Computed values

formula & space group & method & mean atomic volume [Å³ per atom] & experiment \\
\hline
Ti4MoWNi2Si8 & Cm & PBE & 14.4 & - \\
In & Im-3m & r2SCAN & 26.8 & In (I4/mmm): volume = 25.49 Å³/atom (diffraction) \\